DFT results

We ran SevenNet-l3i5 (machine-learned potential) on Co4Cu3Al7 (P3m1, trigonal) and found that its volume is 13.3 Å³ per atom.

We ran PW91 on HfTi2N3 (I4/mmm, tetragonal) and found that its density of states within about 0.2 eV of the Fermi level is 0.377 states/eV per atom.

When Al4HfZrC5 (R3m, rhombohedral) (+3% biaxial strain parallel to (0001)) is calculated with PBEsol, the volume is 12.4 Å³ per atom.

When Ta2Nb3C2N3 (Amm2, orthorhombic) (+1.2% biaxial strain parallel to (001)) is calculated with r2SCAN, the longest distance from N to its first shell of neighbours is 2.273 Å and the strain normal to the (001) plane is -0.692 %.

When Hf2WMoN4 (C2/m) is calculated with PBE, the density of states within about 0.2 eV of the Fermi level is 0.253 states/eV per atom.

When TaNb2C3 (Immm, orthorhombic) is calculated with r2SCAN, the volume is 11.2 Å³ per atom.

We ran r2SCAN on Pt6AgIn (P4/mmm) (-1% biaxial strain in the (110) plane) and found that its density of states within about 0.2 eV of the Fermi level is 0.850 states/eV per atom, its energy relative to the unstrained cell is 2.443 meV/atom and its mean in-plane stress, positive in tension is -2.451 GPa.

When Cd2AsPTe6 (Cm, monoclinic) (fixed Cd2SbPTe6 cell) is calculated with HSE06, the calculated band gap is 0.00 eV.

We ran MACE-MPA-0 (machine-learned potential) on rocksalt zirconium mononitride and found that its longitudinal speed of sound in a polycrystal is 7.667 km/s, its transverse speed of sound in a polycrystal is 4.220 km/s and its elastic Debye temperature is 607.6 K. Measurements on ZrN (Fm-3m) find a Debye temperature of 515 K (B1, calorimetric, computed per mole of metal atoms, not per mole of all atoms, low-temperature specific heat).

We ran PBE+D3(BJ) on vanadyl trifluoride (P21/c, monoclinic) (+0.75% biaxial strain parallel to (010)) and found that its lattice constant a is 4.887 Å, its lattice constant b is 12.46 Å, its lattice constant c is 4.827 Å, its density is 2.925 g/cm³, its mean distance to the nearest neighbour is 1.714 Å and its shortest distance from V to its first shell of neighbours is 1.572 Å. In the lab, VOF3 (P21/c) shows a = 5.569, b = 5.007, c = 9.341 Å (single crystal, single-crystal X-ray diffraction, on the paper's own axes). In the lab, unstrained VOF3 (phase not stated) shows a density of 2.459 g/cm³ (293 K, pycnometry).

We ran TPSS on FeIrP (Amm2, orthorhombic) and found that its net magnetic moment is 0.69 μB per atom.

When PdPtSi2 (Pmn21, orthorhombic) is calculated with PBE, the density of states within about 0.2 eV of the Fermi level is 0.273 states/eV per atom.

When WMo3Se8 (Imm2) is calculated with PBE+D3(BJ), the volume is 19.8 Å³ per atom.

When Ag5CuSn6 (P-3m1, trigonal) is calculated with PET-OMat-S (machine-learned potential), the elastic constant C11 is 62.25 GPa, the elastic constant C12 is 66.90 GPa, the elastic constant C13 is 41.67 GPa, the elastic constant C33 is 87.56 GPa and the elastic constant C44 is 21.39 GPa.

When CsVSe2O8 (P321) is calculated with PBE+U, the net magnetic moment is 0.17 μB per atom.

We ran PBE on In2Ga3P4As (Imm2, orthorhombic) (-0.8% biaxial strain parallel to (010)) and found that its hole mass (harmonic mean over directions) is 0.134 m_e, its energy relative to the unstrained cell is 1.438 meV/atom and its mean in-plane stress, positive in tension is -1.155 GPa.